DFT results

When gallium arsenide is calculated with rev-vdW-DF2 (remark: without LO-TO splitting), the highest Γ-point phonon frequency is 255 cm-1. As measured, it has a highest zone-centre phonon of 269 cm⁻¹ (far-infrared ellipsometry). When CdCs2Ge3Se8 [P212121] is calculated with rev-vdW-DF2, the V/N is 31 Å^3/atom. As measured, CdCs2Ge3Se8 (P212121) has a volume of 31.10 Å³/atom (293 K, diffraction). When rock-salt cesium hydride is calculated with r2SCAN0, the computed band gap Eg is 4.1 eV. In the lab, CsH (Fm-3m) shows a band gap of 4.4 eV (at zero pressure). We ran r2SCAN0 on sillenite bismuth silicon oxide and found that its V/N is 16 Å^3/atom. Experiment gives Bi12SiO20 (I23) a volume of 15.63 Å³/atom (diffraction).